LDA gives ordered InP0.5As0.5 (#115) (+2% [001] uniaxial strain, lateral dimensions fixed) a strain energy per atom of 2.849 meV per atom and a uniaxial stress (tension positive) of 1.756 GPa. GW (G₀W₀@PBE) predicts that ordered Hf0.5Zr0.5O2 (#65) (uniaxial strain ∥ [001]: -1.6%) has a calculated Eg (direct) of 5.221 eV. GGA-PBEsol gives ordered Ga0.5Al0.5N (#166) (+2% biaxial strain parallel to (0001)) a cell volume per atom of 9 A^3/atom. GGA-PBEsol gives ZrTiVN (#187) (-1% biaxial strain parallel to (0001)) a density of electronic states g(E) within roughly 0.2 eV on either side of the Fermi level of 1.113 states/eV per atom, a strain energy per atom of 3.189 meV per atom and a mean in-plane stress σ∥ (positive = tensile) of -3.666 GPa. LDA predicts that SiSn (Cm) has a density of electronic states g(E) within roughly 0.2 eV on either side of the Fermi level of 0.041 states/eV per atom. GGA-PBE gives ordered Zr0.25Hf0.75Si (#25) (pressure: 9 GPa) a cell volume per atom of 17 A^3/atom. r2SCAN+D3(BJ) gives CrI2 (P21) (+4.5% biaxial strain in the (010) plane, other dimensions held) an avg. NN distance rNN of 2.777 Å, a shortest center-to-vertex distance in the I coordination polyhedron of 2.777 Å and a longest I–X distance (X = first-shell neighbor) of 2.787 Å. rSCAN predicts that a free-standing 2D crystal of CdO (biaxially strained in plane by -1.2%) has an E_vac − E_VBM of 4.1 eV. r2SCAN+rVV10 predicts that delta-Sb2Te (+1% biaxial strain parallel to (0001)) (remark: doubtful) has a density of electronic states g(E) within roughly 0.2 eV on either side of the Fermi level of 0.087 states/eV per atom. SCAN predicts that AlB2-type HfB2 (P6/mmm) (+1.6% uniaxial strain along [0001], other dimensions held) has a calculated band gap of 0.0 eV. When unstrained HfB2 (P6/mmm) is measured, the band gap is 0 eV (a metal, no gap). PET-OMat-S (machine-learned potential) predicts that HfZrTi2N2 (#4) (-3.6% biaxial strain parallel to (010)) has a cell volume per atom of 14 A^3/atom. GGA-PBE predicts that wurtzite AlAs (in the GaAs lattice) has a G_VRH of 38.56 GPa, a Young's modulus (Voigt–Reuss–Hill average) of 96.61 GPa, a C11 of 122.0 GPa, a C12 of 42.98 GPa and a C13 of 29.47 GPa. Measurements on unstrained AlAs (F-43m) find a shear modulus of 42.4 GPa and a Young's modulus of 116 GPa. WC+SOC predicts that YTiS3 (#221) (remark: doubtful) has a density of electronic states g(E) within roughly 0.2 eV on either side of the Fermi level of 0.376 states/eV per atom. HSE06@PBE gives spinel CdGa2O4 (#227) (remark: doubtful: the k-points may have missed a band edge, or a crossing of bands) a calculated band gap of 3.0 eV. In the lab, CdGa2O4 (Fd-3m) shows a band gap of 3.5 eV (powder, diffuse reflectance). PBEsol+D3(BJ) gives a free-standing 2D crystal of Bi2S3 (biaxially strained in plane by -1%) an E_vac − E_VBM of 5.7 eV. PET-OMat-S (machine-learned potential) gives LuCo3P2 (P6/mmm) a compression modulus of 175 GPa. PET-OMat-S (machine-learned potential) gives MoRu2Ni2Al4 (#156) (remark: without LO-TO splitting) a highest-frequency Γ mode without LO–TO splitting of 358 1/cm. PBE+D3(BJ) gives Hf2ZrSnS8 (P2/m) a calculated band gap of 0.0 eV. LDA predicts that HfSn3S2Se6 (#156) has a harmonic average of the effective mass of holes over crystal directions of 1.272 mₑ. WC predicts that Sr2TiTaO6 (#123) (uniaxial strain ∥ [100]: +1.5%) has a cell volume per atom of 13 A^3/atom. MACE-MPA-0 (machine-learned potential) predicts that ordered MnTe0.75Se0.25 (#166) (uniaxial strain ∥ [0001]: +1.5%) has a cell volume per atom of 23 A^3/atom. optB88-vdW gives infinite-layer SrFeO2 (alternating spin-up and spin-down (110) planes) a cell volume per atom of 14 A^3/atom. When SrFeO2 (P4/mmm) is measured, the volume is 13.84 Å³/atom (diffraction). PBE+D3(BJ) predicts that WMo2ReS8 (#25) has a calculated band gap of 0.0 eV. r²SCAN gives MoIr (R-3m) (+3% biaxial strain in the (0001) plane) a density of electronic states g(E) within roughly 0.2 eV on either side of the Fermi level of 0.793 states/eV per atom, an avg. Fermi velocity vF of 6.331 10⁵ m/s, a strain energy per atom of 51.75 meV per atom and a mean in-plane stress σ∥ (positive = tensile) of 17.68 GPa. PBE+D3(BJ) predicts that RbKH4N2 (#6) (uniaxial strain ∥ [100]: +1.5%) has an effective mass of electrons of 0.41 mₑ. r²SCAN predicts that FeScO3 (#155) has a max. atomic spin moment ms of 3.818 μB. Experiment gives FeScO3 (R3c) an ordered moment of 3.71 μB (for Fe, roughly, at 5 K). rigid-ion Morse (force field) gives ordered Sn0.25Si0.75O2 (#25) (uniaxial strain ∥ [001]: +1%) a strain energy per atom of 1.119 meV per atom and a uniaxial stress (tension positive) of 3.793 GPa. GGA-PBEsol predicts that a sheet of SnGeBi4Se8 has an effective mass of electrons of 0.11 mₑ. PBE+D3(BJ) gives Bi2Te (P4/nmm) a density of electronic states g(E) within roughly 0.2 eV on either side of the Fermi level of 0.596 states/eV per atom. PBE+U gives FeMn2ReO6 (#14) a lattice parameter a of 5.293 Å, a b-axis lattice constant of 5.418 Å, a cell parameter along the c axis of 9.453 Å and a β angle of the conventional unit cell of 124.0 deg. Experiment gives it a = 5.209, b = 5.369 Å (300 K, neutron powder diffraction, on the paper's own axes). Tersoff (force field) predicts that GeSi4 (C2/m) (+2% uniaxial strain along [010]) has a cell volume per atom of 21 A^3/atom. PBE+D3(BJ) predicts that marcasite-type FeSe2 (Pnnm) has a compression modulus of 131 GPa. Experimentally, it has a bulk modulus of 121.6 GPa (marcasite-type orthorhombic, single crystal, 300 K, single-crystal X-ray microdiffraction in diamond anvil cell).